| crystal | symmetry | system | theory | remark | result | experimental value |
|---|---|---|---|---|---|---|
| W3MoS7Se | - | nanosheet | HSE | - | calculated smallest valence-to-conduction band gap at the same k-point 2.169 eV | - |
| MgSc2N | No. 194 | (0001) plane strained biaxially by -3% | GGA-PBEsol | - | N(E) within ~0.2 eV of E_F 0.948 states/eV per atom; strain energy 23.72 meV atom⁻¹; average in-plane stress (tensile positive) -7.514 GPa | - |
| Y2Sc2O | No. 123 | P = 8 GPa | GGA-PBEsol | - | mean atomic volume 19.0 A^3/atom | - |
| Hg3GeS2Se2 | No. 65 | - | GGA-PBEsol | doubtful: two programs disagree under PBEsol | absorption index k at 589 nm 2.102 | - |
| MgCuAlTe3 | No. 8 | - | GGA-PBEsol | - | bulk modulus B_0 49 GPa | - |
| Ta11Cr | No. 65 | P = 4 GPa | GGA-PBEsol | - | mean atomic volume 16.9 A^3/atom | - |
| Y2Ni5Si2 | No. 123 | - | GGA-PBEsol | - | E_f -0.62 eV atom⁻¹ | - |
| PbSiC2 | No. 160 | - | OFR2 | - | N(E) within ~0.2 eV of E_F 0.247 states/eV per atom | - |
| K2AgCoCl6 | No. 164 | - | r²SCAN | - | mean atomic volume 26.5 A^3/atom | - |
| C10H12P2O4 | No. 2 | - | r2SCAN+D3(BJ) | - | mean atomic volume 10.5 A^3/atom | - |
| Ta3NbO10 | Cm | - | HSE | - | mean atomic volume 13.7 A^3/atom | - |
| Y4Hf3Zr3O18 | No. 8 | - | GGA-PBEsol | - | average electron effective mass 0.92 m_e | - |
| Sr2PbS3 | No. 71 | - | MACE-MPA-0 (machine-learned potential) | - | E_f -1.62 eV atom⁻¹ | - |
| Cu2Ga2S3Te | No. 5 | - | LDA | - | mean atomic volume 19.9 A^3/atom | - |
| MgCdS2 | P3m1 | - | HSE | - | mean atomic volume 24.1 A^3/atom | - |
| BaOsFeO6 | No. 162 | - | GGA-PBEsol | - | E_f -1.55 eV atom⁻¹ | - |
| LaNiNb2O7Br | No. 123 | - | r²SCAN | - | E_f -2.71 eV atom⁻¹ | - |
| Al4BP5 | No. 119 | - | MACE-MPA-0 (machine-learned potential) | - | bulk modulus B_0 98 GPa | - |
| RuAl2 | No. 139 | -2% [110] uniaxial strain | WC | - | strain energy 5.387 meV atom⁻¹; uniaxial normal stress (compression negative) -6.288 GPa | - |
| Mn2Fe3In4 | No. 164 | P = 12 GPa | r²SCAN | - | magnetic moment 1.60 μB per atom | - |
| Ti5Pt4NiGe5 | No. 160 | P = 6 GPa | revTPSS | - | calculated E_gap 0.79 eV | - |
| Fe3Co2Ni7 | C2 | +2% biaxial strain in the (001) plane, other dimensions held | HSE | - | N(E) within ~0.4 eV of E_F 0.222 states/eV per atom; spin polarization ratio near the Fermi energy -0.03 %; highest spin magnetic moment among all atomic sites 3.402 μ_B | - |
| Ti5NbC3 | No. 157 | - | r2SCAN+D3(BJ)+SOC | - | N(E) within ~0.2 eV of E_F 0.765 states/eV per atom | - |
| A15 V3Ge | No. 223 | +0.5% [110] uniaxial strain | PET-OMAD-S (machine-learned potential) | - | mean atomic volume 13.0 A^3/atom | unstrained V3Ge (Pm-3n): volume 13.69 Å³/atom (diffraction) |